Task: estimate the DFT-HSE06 result for ordered Cd$_{0.2}$Zn$_{0.8}$S$_{0.6}$Te$_{0.4}$ (No. 160) (under biaxial strain of +1.5% in the (11$\bar{2}$0) plane).
Answer: volume per atom 25.0 Å3/atom

Experiment gives CuBr (F-43m) at ambient pressure a volume of 23.09 Å³/atom (diffraction).
Q: What does MS0 give for γ-cuprous bromide (at a pressure of 2 GPa)?
A: The volume per atom is 21.7 Å3/atom.

Q: What does r²SCAN+SOC give for BiAlO$_{3}$ (No. 99)?
A: The volume per atom is 11.7 Å3/atom.

Task: estimate the DFT-PBEsol result for MgPd$_{5}$As (No. 123).
Answer: volume per atom 15.4 Å3/atom